DFT results

According to GGA-PBEsol, SrNiF6 [R-3m] (remark: without LO-TO splitting) has a maximum zone-center phonon frequency (no LO-TO splitting) of 620 cm^-1. According to AM05, ZrNbTi₂N₄ [No. 25] (lattice parameters set to ZrNbW₂N₄ values) has a N(E) within ~0.2 eV of EF of 0.511 states/eV per atom. According to LDA, V₃Ir₅ [No. 38] has a calculated bandgap energy of 0.00 eV. At the LDA (VWN) level, Ba2TlTaO6 [Fm-3m] shows a calculated Eg (direct) of 2.655 eV. At the GGA-PBEsol level, Hg₂SeTe [No. 122] shows a shear modulus (VRH average) of 14.18 GPa, a Young's modulus E in the Hill approximation of 38.60 GPa, a c11 of 56.73 GPa, a c12 of 41.13 GPa, a c13 of 41.29 GPa and a c33 of 56.57 GPa. At the r²SCAN level, Cd₄SnSe₅ [No. 139] (-2% [110] uniaxial strain) shows a cell volume per atom of 23.5 A^3/atom. According to GGA-PBEsol, TiCoSi [P-62m] has a cell volume per atom of 12.6 A^3/atom. At the HSE06 level, Mo₂Si [No. 140] (strained +1.8% in shear between [100] and [001]) shows a calculated bandgap energy of 0.00 eV. At the HSE06 level, TaPt₂Ni [No. 119] shows a formation energy from the elements of -0.71 eV/atom. According to SOGGA, Ga₄AlAsP₄ [No. 160] (remark: doubtful: it includes the strain energy of another functional's geometry) has a formation energy from the elements of -0.37 eV/atom. At the r²SCAN level, ZnCd4SSe4 [Imm2] (+3% shear strain between [100] and [010]) shows an energy difference ΔE with respect to the unstrained lattice of 0.784 meV atom⁻¹ and a shearing stress (τ) of 0.313 GPa. At the GGA-PBEsol level, Cd3ZnSTe3 [R3m] shows a calculated bandgap energy of 0.26 eV. At the HSE06 level, V₄InC₂As [No. 187] shows a N(E) within ~0.2 eV of EF of 0.445 states/eV per atom. At the HSE06 level, SrCaMgPBi [No. 36] shows a formation energy from the elements of -1.03 eV/atom. According to r²SCAN, γ-Si₃N₄ [No. 227] (strained +3.6% in shear between [001] and [110]) (remark: without LO-TO splitting) has a maximum zone-center phonon frequency (no LO-TO splitting) of 986 cm^-1. When unstrained Si3N4 (P63/m) is measured, the highest zone-centre phonon is 1047 cm⁻¹ (Raman). At the r²SCAN level, TaNb₂Si₂ [No. 127] shows an e-ph resistivity at 300 K (I ∥ ab) of 38.05 micro-ohm cm, a c-axis electron-phonon resistivity at 300 K of 76.08 micro-ohm cm, an EPC constant λ of 0.708 and a conduction-electron mean free path at 300 K of 3.243 nm.